Calculated properties

We ran PET-OMat-S (machine-learned potential) on Ta3Nb3CN5 in P4mm and found that its formation energy is -0.9 eV per atom.

When β-tin Ge is calculated with r2SCAN meta-GGA (remark: doubtful: it includes the strain energy of another functional's geometry), the energy relative to the Cmcm structure is 250.5 meV/atom.

When hcp Au in P63/mmc (started as hcp) is calculated with PET-MAD-S 1.6 (machine-learned potential), the energy relative to the fcc structure is 17.57 meV/atom.

We ran PBE+D3(BJ) on rhombohedral In$_4$Se$_3$S in R3m, #160 (-0.8% biaxial strain in the (0001) plane) and found that its lattice constant a is 3.991 Å, its lattice constant c is 49.20 Å, its density is 5.345 g/cm³, its mean distance to the nearest neighbour is 2.627 Å, its shortest distance from S to its first shell of neighbours is 2.561 Å and its longest distance from S to its first shell of neighbours is 2.561 Å.

When tetragonal Sr$_2$ZrRuO$_6$ in I4/m, #87 (-1% uniaxial strain along [001]) is calculated with MACE-MPA-0 (machine-learned potential), the energy relative to the unstrained cell is 0.991 meV/atom and the uniaxial stress, positive in tension is -2.376 GPa.

When trigonal ZrMoSe$_3$Te in P3m1, #156 is calculated with rev-vdW-DF2, the volume is 24 Å³ per atom.

When SnSi3C4 in P-43m is calculated with r2SCAN meta-GGA (remark: without LO-TO splitting), the highest zone-center phonon is 807 cm⁻¹.

When cubic NiFe in Pm$\bar{3}$m, #221 is calculated with DFT (PBE), the volume is 12 Å³ per atom. When NiFe (P4/mmm) is measured, the volume is 11.49 Å³/atom (diffraction).

We ran DFT (PBEsol) on B3 TiC and found that its Poisson's ratio (Hill average) is 0.408, its longitudinal speed of sound in a polycrystal is 7.522 km/s, its transverse speed of sound in a polycrystal is 2.962 km/s and its elastic Debye temperature is 426.4 K. Experimentally, TiC (Fm-3m) has a Poisson's ratio of 0.17 (sound velocity), a longitudinal speed of sound of 10.03 km/s (298 K), a transverse speed of sound of 6.1 km/s (ceramic, 96% dense, pulse-echo ultrasonic) and a Debye temperature of 860 K (calorimetric).

We ran HSE06 hybrid DFT on ZrSnS4 in P2/m (+2% uniaxial strain along [001], other dimensions held) and found that its calculated band gap is 0.4 eV.

We ran MACE-MPA-0 (machine-learned potential) on rhombohedral Zn$_5$S$_3$Se$_2$ in R3m, #160 and found that its volume is 22 Å³ per atom.

When cubic LiPdGa$_2$ in Fm$\bar{3}$m, #225 (at 10 GPa) is calculated with DFT (PBEsol), the lowest optical phonon at the zone centre (negative if imaginary) is 179.4 cm⁻¹.